Simulation summary

Within PBEsol+DMFT, ScTiIr (space group Pnma, no. 62) is found to have a theoretical energy gap of 0.0 eV. In experiments on AgAlS2 (I-42d), the band gap is 3.13 eV (single crystal, room-temperature gap). Within HSEsol, AgAlS2 (space group R-3m, no. 166) is found to have a theoretical energy gap of 2.5 eV. Within PBEsol+DMFT, Co4Pd3Mn2 (space group C2/m, no. 12) is found to have a theoretical energy gap of 0.0 eV. Within HISS, Pd4Al (space group P213) is found to have a theoretical energy gap of 0.0 eV. Within hybrid DFT (HSE06), Ra2GeO4 (space group I4/mmm) is found to have a theoretical energy gap of 3.8 eV. Within PBEsol+DMFT, AgP2VS6 (space group P2/c, no. 13) (remark: not the ground state) is found to have a theoretical energy gap of 0.0 eV. Measurements on ZnSe (zincblende, F-43m) find a band gap of 2.67 eV. ZnSe (space group R-3m, no. 166) was studied in sX-LDA, where its theoretical energy gap equals 2.2 eV. the (100) Ta6VFe surface (space group I4/mmm, no. 139) (4.5 Å film) was studied in DFT (r2SCAN), where its theoretical energy gap equals 0.0 eV. Within hybrid DFT (HSE06), the (100) Ga3Al2P5 surface (space group C2, no. 5) (8.6 Å film) is found to have a theoretical energy gap of 1.8 eV. the (11-20) Al2PSb surface (space group R3m, no. 160) (4.1 Å film) was studied in BEEF-vdW, where its theoretical energy gap equals 1.9 eV. the (100) TiCoGe2 surface (space group P4/nmm, no. 129) (7.4 Å film) was studied in hybrid DFT (HSE06), where its theoretical energy gap equals 0.0 eV. A free-standing 2D crystal of Sc2BiSbTe6 (space group Pm, no. 6) (2 layers) was studied in DFT (LDA), where its theoretical energy gap equals 0.2 eV. Within WC, Cs3Au2I (space group C2/c, no. 15) is found to have a theoretical energy gap of 3.1 eV. Within hybrid DFT (HSE06), Al4NP2Sb (space group Pmm2) is found to have a theoretical energy gap of 0.0 eV. Within DFT (r2SCAN), the (010) In4NP2As surface (space group Cm, no. 8) (8.0 Å film) is found to have a theoretical energy gap of 1.1 eV. YTi2Al4 (space group I4/mmm, no. 139) was studied in hybrid DFT (HSE06), where its theoretical energy gap equals 0.0 eV.